Simulation summary

rigid-ion Morse (force field) predicts that Sr4ZrO6 (space group No. 167) has an atomic volume of 16.3 Å^3/atom.

GGA-PBE gives SnSi4C5 (space group No. 160) (+2.25% shear strain between [1-100] and [0001]) a mean nearest-neighbour distance of 1.911 Å, a distance from tin to the closest atom in its first coordination shell of 2.059 Å and a distance from Sn to its farthest first-shell neighbor of 2.215 Å.

rSCAN predicts that Ba2SnTiO6 (space group No. 123) (remark: doubtful: it includes the strain energy of another functional's geometry) has a heat of formation of -2.94 eV per atom.

GGA-PBE predicts that MnFeCo3Pd3 (space group No. 99) has a net magnetization of 1.57 μB per atom.

PBE+D3(BJ) predicts that WMoTe4 (space group No. 11) (+1.6% biaxial strain in the (001) plane) has a distance from Mo to its farthest first-shell neighbor of 2.919 Å and an εzz (z normal to the (001) plane) of -1.499 %.

GGA-PBEsol gives W2Mo2Ru3Rh (space group No. 6) (-2.4% uniaxial strain along [100]) an atomic volume of 14.3 Å^3/atom.

GGA-PBE predicts that WP (space group No. 187) (at 2.5 GPa) has an electronic DOS in a window of about ±0.2 eV centered on the Fermi energy of 0.393 states/eV per atom and a mean magnitude of the group velocity on the Fermi surface of 6.672 10⁵ m/s.

GGA-PBEsol gives Li2TaNbO6 (space group No. 148) (+1% uniaxial strain along [1-100]) (remark: doubtful) an orientationally averaged effective hole mass (harmonic average) of 1.808 m_e.

rSCAN predicts that Au4InSb (space group F-43m) has a calculated band gap Eg of 0.00 eV.

r²SCAN predicts that BaSrTi2O6 (space group No. 25) (+2.4% uniaxial strain along [001]) has a calculated direct band gap of 2.771 eV. In experiments on BaSrTi2O6 (alloy, Pm-3m), the smallest direct gap is 3.96 eV (film, optical transmittance).

SevenNet-l3i5 (machine-learned potential) predicts that Sn2MgO3 (space group P4/nmm) (remark: doubtful: it includes the strain energy of another functional's geometry) has a heat of formation of -1.60 eV per atom.

PET-OMat-S (machine-learned potential) gives In2GaAlO6 (space group No. 187) (-0.75% biaxial strain in the (0001) plane) a strain energy Es of 1.262 meV per atom and an average in-plane stress (tensile positive) of -2.331 GPa.

r²SCAN gives PtTl4 (space group No. 229) a heat of formation of 0.09 eV per atom.

r2SCAN+rVV10 predicts that Ge2SSe (space group No. 6) has a calculated band gap Eg of 1.16 eV. When Ge2SSe (alloy, Pnma) is measured, the band gap is 1.28 eV (optical absorption).

MACE-MPA-0 (machine-learned potential) gives Pb2SnHgTe4 (space group No. 44) an atomic volume of 33.3 Å^3/atom.

GGA-PBEsol predicts that Li2HfMoO6 (space group No. 146) (+1.6% biaxial strain in the (0001) plane) has an atomic volume of 11.4 Å^3/atom.

GGA-PBEsol gives Ta2NbSi6 (space group No. 21) (at 5 GPa) a calculated band gap Eg of 0.00 eV.

GGA-PBEsol predicts that SrAl2HfO6 (space group No. 123) (at 3 GPa) has an orientationally averaged effective hole mass (harmonic average) of 0.822 m_e.

MEAM (force field) predicts that Mn3Fe9Co4 (space group No. 47) (+1.5% uniaxial strain along [001]) has a strain energy Es of 0.826 meV per atom and an axial stress under uniaxial loading (tensile positive) of 1.470 GPa.

r²SCAN predicts that Al4HfZrC5 (space group R3m) (+2% biaxial strain in the (0001) plane) has a lattice constant a of 3.394 Å, a cell length c of 40.57 Å, a ρ_calc of 5.386 g cm⁻³, a mean nearest-neighbour distance of 2.100 Å, a distance from zirconium to the closest atom in its first coordination shell of 2.386 Å and a distance from Zr to its farthest first-shell neighbor of 2.398 Å.

GGA-PBE gives Co8Si3Ge (space group No. 6) (spins ferromagnetic) a net magnetization of 0.21 μB per atom.

PET-MAD-S 1.6 (machine-learned potential) predicts that Cu2HgPbTe4 (space group I-42m) has a wavenumber of the lowest-lying optical phonon at the Brillouin zone centre (negative if imaginary) of 36.61 cm-1.

revTPSS predicts that Rb3NbSe4 (space group No. 121) has a calculated direct band gap of 2.213 eV.

GGA-PBE gives Bi2RuFeO6 (space group No. 146) (remark: not the ground state; doubtful) a net magnetization of 0.39 μB per atom.